DFT results

G0W0 with the Bethe-Salpeter equation (from r²SCAN) predicts that monticellite (CaMgSiO4) (Pnma) has a calculated G0W0+BSE optical gap of 7.26 eV, a lowest G₀W₀-BSE excitation energy at Q = 0 of 7.26 eV and a calculated exciton binding energy E_b accounted for in the optical band gap of 0.76 eV. G0W0 with the Bethe-Salpeter equation (from r²SCAN) predicts that YOBr (P4/nmm, #129) has a calculated G0W0+BSE optical gap of 6.33 eV, a lowest G₀W₀-BSE excitation energy at Q = 0 of 6.33 eV and a calculated exciton binding energy E_b accounted for in the optical band gap of 0.57 eV. G0W0 with the Bethe-Salpeter equation (from r²SCAN) gives CaCO3 (P2_12_12_1, #19) a calculated G0W0+BSE optical gap of 6.21 eV, a lowest G₀W₀-BSE excitation energy at Q = 0 of 6.21 eV and a calculated exciton binding energy E_b accounted for in the optical band gap of 2.60 eV. G0W0 with the Bethe-Salpeter equation (from r²SCAN) predicts that NaSi2BO6 (C2) has a calculated G0W0+BSE optical gap of 7.81 eV, a lowest G₀W₀-BSE excitation energy at Q = 0 of 7.81 eV and a calculated exciton binding energy E_b accounted for in the optical band gap of 0.87 eV. G0W0 with the Bethe-Salpeter equation (from r²SCAN) predicts that Ra2LuNbO6 (Fm-3m, #225) has a calculated G0W0+BSE optical gap of 4.07 eV, a lowest G₀W₀-BSE excitation energy at Q = 0 of 4.09 eV and a calculated exciton binding energy E_b accounted for in the optical band gap of 0.76 eV. G0W0 with the Bethe-Salpeter equation (from r²SCAN) gives NaLaS2 (R3m, #160) (remark: estimated for the indirect exciton, with the direct one at 3.80 eV) a calculated G0W0+BSE optical gap of 3.48 eV. G0W0 with the Bethe-Salpeter equation (from r²SCAN) predicts that Ba3(BO3)P (R3m) (remark: estimated for the indirect exciton, with the direct one at 2.19 eV) has a calculated G0W0+BSE optical gap of 2.01 eV. G0W0 with the Wannier-Mott model (from r²SCAN) gives cubic CsSnBr3 (Pm-3m, #221) (remark: with the Wannier-Mott model standing in for that equation) a calculated G0W0+BSE optical gap of 1.18 eV. G0W0 with the Wannier-Mott model (from r²SCAN) gives Ba2ZrSnO6 (P4/mmm) (remark: estimated for the indirect exciton, with the direct one at 4.58 eV, and with the binding by the Wannier-Mott model) a calculated G0W0+BSE optical gap of 4.19 eV. In experiments on BaZr0.5Sn0.5O3 (alloy, Pm-3m), the band gap is 4.2 eV (UV-vis diffuse reflectance at room temperature). G0W0 with the Wannier-Mott model (from r²SCAN) gives zinc-blende ZnS (F-43m, #216) (remark: with the Wannier-Mott model standing in for that equation) a calculated G0W0+BSE optical gap of 3.68 eV. Experimentally, it has a band gap of 3.8 eV (cubic, single crystal). G0W0 with the Bethe-Salpeter equation (from r²SCAN) predicts that RbNa2BP2 (I4/mmm, #139) has a calculated G0W0+BSE optical gap of 2.76 eV, a lowest G₀W₀-BSE excitation energy at Q = 0 of 2.76 eV and a calculated exciton binding energy E_b accounted for in the optical band gap of 0.63 eV. G0W0 with the Bethe-Salpeter equation (from r²SCAN) gives BaSiB2O6 (P1) (remark: estimated for the indirect exciton, with the direct one at 8.16 eV) a calculated G0W0+BSE optical gap of 8.05 eV. G0W0 with the Bethe-Salpeter equation (from r²SCAN) gives monazite-type CaSeO4 a calculated G0W0+BSE optical gap of 5.96 eV, a lowest G₀W₀-BSE excitation energy at Q = 0 of 5.96 eV and a calculated exciton binding energy E_b accounted for in the optical band gap of 1.23 eV. G0W0 with the Bethe-Salpeter equation (from r²SCAN) gives Cs2Li2SiO4 (P-1, #2) (remark: estimated for the indirect exciton, with the direct one at 6.14 eV) a calculated G0W0+BSE optical gap of 5.99 eV. G0W0 with the Bethe-Salpeter equation (from r²SCAN) predicts that MgAl2TiO6 (R3, #146) has a calculated G0W0+BSE optical gap of 4.94 eV, a lowest G₀W₀-BSE excitation energy at Q = 0 of 4.98 eV and a calculated exciton binding energy E_b accounted for in the optical band gap of 1.28 eV. G0W0 with the Bethe-Salpeter equation (from r²SCAN) predicts that AgAl3S5 (P1, #1) (remark: estimated for the indirect exciton, with the direct one at 4.12 eV) has a calculated G0W0+BSE optical gap of 4.00 eV. G0W0 with the Bethe-Salpeter equation (from r²SCAN) predicts that alpha-quartz-type AlPO4 has a calculated G0W0+BSE optical gap of 8.58 eV, a lowest G₀W₀-BSE excitation energy at Q = 0 of 8.67 eV and a calculated exciton binding energy E_b accounted for in the optical band gap of 1.12 eV. As measured, AlPO4 (phase not stated) has an optical gap of 8.1 eV.